Crystal & Symmetry & Functional & r2SCAN band gap with spin-orbit coupling [eV] & experiment \\
\hline
Cs3Ca2PaSe6 & C2/m, monoclinic & r2SCAN with spin–orbit coupling & 1.89 & - \\
C14H12F2N2O3 & P-1, triclinic & r2SCAN with spin–orbit coupling & 3.32 & - \\
BaSrAg2Sb2 & P-3m1 & r2SCAN with spin–orbit coupling & 0.09 & - \\
TlPbO2Br & P21/m, monoclinic & r2SCAN with spin–orbit coupling & 1.37 & - \\
AgGaSiO4 & I-4, tetragonal & r2SCAN with spin–orbit coupling & 2.20 & - \\
Cd3In2S6 & R3 & r2SCAN with spin–orbit coupling & 1.71 & - \\
NaRaScSi2O7 & P21/m & r2SCAN with spin–orbit coupling & 5.21 & - \\
Sn4TeS3 & Pmn21, orthorhombic & r2SCAN with spin–orbit coupling & 0.44 & - \\
Na3PO3S & R3c & r2SCAN with spin–orbit coupling & 4.71 & - \\
gallium arsenide & P42/mnm, tetragonal & r2SCAN with spin–orbit coupling & 0.91 & GaAs (F-43m): band gap 1.42 eV (296 K, photoluminescence peak) \\
AlSCl & C2/m, monoclinic & r2SCAN with spin–orbit coupling & 4.33 & - \\
CaSb10O10S6 & C2/c, monoclinic & r2SCAN with spin–orbit coupling & 1.98 & - \\
Bi2TeS2 & R3m, rhombohedral & r2SCAN with spin–orbit coupling & 0.21 & - \\
C3H5N5O6 & P-1, triclinic & r2SCAN with spin–orbit coupling & 2.81 & - \\
PbAl2Se2S2 & Cccm & r2SCAN with spin–orbit coupling & 2.07 & - \\
Ba2LaZn2TaO8 & P4/mmm & r2SCAN with spin–orbit coupling & 0.26 & - \\
Fr2LiLuCl6 & Fm-3m & r2SCAN with spin–orbit coupling & 5.72 & - \\
Ba2ZnBiSb & P21/m, monoclinic & r2SCAN with spin–orbit coupling & 0.00 & - \\
Nb2Fe2BiSb & Pm, monoclinic & r2SCAN with spin–orbit coupling & 0.76 & - \\
TlCdTeBr & P3m1 & r2SCAN with spin–orbit coupling & 1.72 & - \\
FrCuS3 & C2/c, monoclinic & r2SCAN with spin–orbit coupling & 1.15 & - \\
C11H12ClF3N2O2RuS & P-1, triclinic & r2SCAN with spin–orbit coupling & 2.84 & - \\
K3Na(SeO4)2 & C2/c & r2SCAN with spin–orbit coupling & 4.70 & - \\
CsZnScF6 & Imma & r2SCAN with spin–orbit coupling & 5.60 & - \\